Formula; Space group; Case; Functional; Remark; Result; experiment
rock-salt ZnO; Fm-3m, cubic; (001) surface plane, 6.4 Å thick film; GGA-PBEsol; -; surface formation energy 0.8 J/m^2; -
PtAs2; Pa-3, cubic; -; r2SCAN meta-GGA; -; bulk modulus B0 152 GPa; bulk modulus = 224 GPa (cubic pyrite, powder, synchrotron X-ray diffraction in diamond anvil cell)
NiHfGe2; Pmn2_1, orthorhombic; -; GGA-PBEsol; -; calculated Eg 0.0 eV; -
CsCl-type AuCs; Pm-3m, cubic; (110) surface plane, 12.4 Å thick film; PET-OMAD-S (machine-learned potential); -; surface formation energy 0.2 J/m^2; -
Ta2BaO6; Pbam, orthorhombic; (100) surface plane, 9.1 Å thick film; DFT-LDA; -; VBM depth below vacuum 6.2 eV; -
orthorhombic TlF; Pbcm, orthorhombic; 2D sheet, 3L; rev-vdW-DF2; -; electron affinity (EA) 2.7 eV; -
ordered InSb0.75As0.25; P-43m, cubic; -; r2SCAN meta-GGA; -; lattice constant a 6.450 Å; -
NbTa2C3; I4/mmm, tetragonal; -; GGA-PBE; -; bulk modulus B0 316 GPa; -
D024 HfPd3; P63/mmc; (0001) surface, 20.9 Å film; GGA-PBE; -; "average nearest-neighbour interatomic distance 2.767 Å; distance between the top and bottom atomic planes of the slab 18.58 Å; min. internuclear distance 2.712 Å"; -
ordered AlP0.25As0.5Sb0.25; Cmmm, orthorhombic; -; GGA-PBEsol; -; D(E) averaged from about 0.4 eV below to about 0.4 eV above EF 0.355 states/eV per atom; -
Zn2CaSb2; P-3m1, trigonal; neutral calcium-site vacancy (VCa), 30-atom supercell; GGA-PBEsol; -; "average displacement of first-nearest-neighbor atoms away from the defect site -0.126 Å; largest host-atom relaxation distance 0.127 Å"; -
ordered Cd0.5Hg0.5Te; P-4m2, tetragonal; -; PET-MAD-S 1.6 (machine-learned potential); -; average volume per atom 35 Å³/atom; -
NbAsP; C2/m; -; GGA-PBE; -; min. internuclear distance 2.427 Å; -
WTe2; -; neutral tellurium-site vacancy (VTe) in a sheet, 36-atom supercell; DFT-LDA; -; "calculated largest energy gap near the Fermi level 1.012 eV; calculated highest occupied to lowest unoccupied eigenvalue gap 1.012 eV"; -
BaSr4Ta2Nb2O15; P3m1; -; GGA-PBEsol; -; calculated Eg 3.1 eV; -
YCo4B; P6/mmm; -; SevenNet-l3i5 (machine-learned potential); -; average volume per atom 12 Å³/atom; volume = 12.54 Å³/atom (diffraction)
RuOsB4; Pmm2, orthorhombic; (110) surface plane, 9.7 Å thick film; GGA-PBEsol; -; surface formation energy 2.4 J/m^2; -
ordered Ge0.5Si0.5O2; C2, monoclinic; -; rSCAN; -; CBM effective mass 0.61 m0; -
Al3GaIn2N6; Cm, monoclinic; neutral fluorine in an interstitial position (F_i), 36-atom supercell, referenced to the pure elements; GGA-PBE; -; defect formation energy 0.1 eV; -
Ga4PN3; P-43m, cubic; carbon atom occupying a nitrogen lattice site (CN), 1 out of 12; PET-OMAD-S (machine-learned potential); -; ΔE_sub 2.6 eV; -
L12 NiPt3; Pm-3m; Zn substituting for Pt, 4.17% Zn; GGA-PBEsol; -; "lattice constant a 3.819 Å; mean dopant–neighbour distance over the 12 closest atoms 2.677 Å; lattice volume change on a per-atom basis -0.475 %"; -
GaInSe3; R3m, rhombohedral; 2D sheet, 1-layer; DFT-LDA; -; hole effective mass (harmonic mean over directions) 0.435 m0; -
B20 RhGe; -; antimony atom occupying a germanium lattice site (SbGe), 1 out of 16; r2SCAN+SOC; doubtful: it includes the strain energy of another functional's geometry; ΔE_sub 0.7 eV; -
HfTa3; Cmmm; (010) surface, 4.7 Å film; GGA-PBE; -; D(E) averaged from about 0.2 eV below to about 0.2 eV above EF 1.764 states/eV per atom; -
NiPtGe2; P2_1/m, monoclinic; (010) surface plane, 7.2 Å thick film; GGA-PBEsol; -; surface formation energy 1.6 J/m^2; -
GaAlN2; -; (11-20) film, about 8 Å thick, with In for the outermost Ga; GGA-PBEsol; -; VBM depth below vacuum 5.3 eV; -
Al4Li5; P-3m1, trigonal; (11-20) surface plane, 6.7 Å thick film; GGA-PBE; -; "average nearest-neighbour interatomic distance 2.706 Å; distance between the top and bottom atomic planes of the slab 4.896 Å; min. internuclear distance 2.663 Å"; -
Au4Ti; I4/m, tetragonal; -; r2SCAN meta-GGA; doubtful; D(E) averaged from about 0.2 eV below to about 0.2 eV above EF 0.446 states/eV per atom; -
ordered PbGe0.5Sn0.5; R3m, rhombohedral; antimony atom occupying a germanium lattice site (SbGe), 25% Sb doping; rSCAN; -; D(E) averaged from about 0.4 eV below to about 0.4 eV above EF 0.233 states/eV per atom; -
ordered Ta0.5Nb0.5P; Imm2, orthorhombic; sulfur atom occupying a phosphorus lattice site (SP) (next to 4 Nb and 2 Ta), +0.5% biaxial strain in the (010) plane ({100} in the parent tetragonal cell), 1/18 doping; DFT-LDA; -; ΔE_sub -0.5 eV; -
W3TaS6Te2; P3m1, trigonal; neutral tellurium-site vacancy (VTe) (next to 3 W), 36-atom supercell, referenced to the pure elements; MACE-MPA-0 (machine-learned potential); doubtful: it includes the strain energy of another functional's geometry; defect formation energy 0.5 eV; -
GaBiIn2O6; R3, rhombohedral; -; PBE+D3(BJ); doubtful: it includes the strain energy of another functional's geometry; E_mix (ref. In3GaO6 and Bi3GaO6, both R3) 1.198 meV/atom; -